First-principles data

| Compound | Symmetry | System | Method | Remark | Result | lab value |
|---|---|---|---|---|---|---|
| CrMoC2 | R-3m | - | SevenNet-l3i5 (machine-learned potential) | without LO-TO splitting | highest-frequency Γ mode without LO–TO splitting 648 cm-1 | - |
| Ge2V2Te5 | P3m1 | - | r2SCAN+rVV10 | - | calculated electronic band gap 0.00 eV | - |
| SnGe3 | P-3m1 | +1.6% biaxial strain in the (0001) plane | GGA-PBEsol | - | E(ε) − E(0) 5.343 meV/atom; mean biaxial stress (tension positive) 2.000 GPa | - |
| AlBSb2 | R3m | - | MACE-MPA-0 (machine-learned potential) | - | volume 23.9 A^3/atom | - |
| LaTiTaO6 | P312 | - | r²SCAN | doubtful: it includes the strain energy of another functional's geometry | formation energy -3.50 eV per atom | - |
| SrMg2Al | P4/mmm | - | GGA-PBEsol | - | formation energy 0.03 eV per atom | - |
| PdPtGe | Amm2 | - | GGA-PBEsol | - | formation energy -0.49 eV per atom | - |
| BAlP2 | P3m1 | - | MACE-MPA-0+D3(BJ) (machine-learned potential) | - | volume 15.2 A^3/atom | - |
| FePt (iron platinum) | Pm-3m | - | r²SCAN | not the ground state | volume 14.2 A^3/atom | FePt (P4/mmm): volume 13.80 Å³/atom (diffraction) |
| Sr2CaWO6 | Fm-3m | - | HSE06@PBE | - | calculated direct band gap 4.721 eV | Sr2CaWO6 (P21/c): band gap 3.6 eV (powder, diffuse reflectance) |
| Hf3N2O3 | Cmcm | -2.25% uniaxial strain along [100] | r²SCAN | - | electron band mass 0.93 mₑ | - |
| PtCuAl2 | P21 | +2.4% shear strain between [100] and [010] | GGA-PBE | - | D(E) averaged from about 0.2 eV below to about 0.2 eV above E_F 0.254 states/eV per atom | - |